DFT results

When In3GaTeS3 in Pm (+1.5% biaxial strain in the (001) plane, other dimensions held) is calculated with GGA-PBEsol (remark: doubtful), the mean clamped-ion dielectric constant is 12.34 and the directionally averaged long-wavelength refractive index is 3.513.
When MgTl2Cl4 in C2/m, #12 is calculated with r2SCAN meta-GGA, the mean clamped-ion dielectric constant is 3.709 and the directionally averaged long-wavelength refractive index is 1.926.
When Ra2ZrSnO6 in Fm-3m (+2% biaxial strain in the (001) plane) is calculated with r2SCAN+D3(BJ), the mean clamped-ion dielectric constant is 4.401, the directionally averaged long-wavelength refractive index is 2.098 and the birefringence Δn (n_e − n_o) is -0.001.
When MgCdHgZnS4 in Pm is calculated with GGA-PBEsol (remark: doubtful), the mean clamped-ion dielectric constant is 6.348 and the directionally averaged long-wavelength refractive index is 2.520.
We ran r2SCAN+D4 on CaAl2Te4 in P4/nbm, #125 and found that its mean clamped-ion dielectric constant is 6.960 and its directionally averaged long-wavelength refractive index is 2.638.
When alpha-zinc diphosphide (applied [001]–[100] shear of +3%) is calculated with r2SCAN+D3(BJ), the mean clamped-ion dielectric constant is 9.031 and the directionally averaged long-wavelength refractive index is 3.005. Experiment gives unstrained ZnP2 (P41212) a refractive index of 3.115 (single crystal, at 632.8 nm, along c, 293 K).
When Ga2AlIn5N8 in P1, #1 is calculated with r2SCAN meta-GGA (remark: doubtful), the mean clamped-ion dielectric constant is 6.654 and the directionally averaged long-wavelength refractive index is 2.579.
We ran GGA-PBEsol on Rb2CdFCl3 in Immm and found that its mean clamped-ion dielectric constant is 2.787 and its directionally averaged long-wavelength refractive index is 1.669.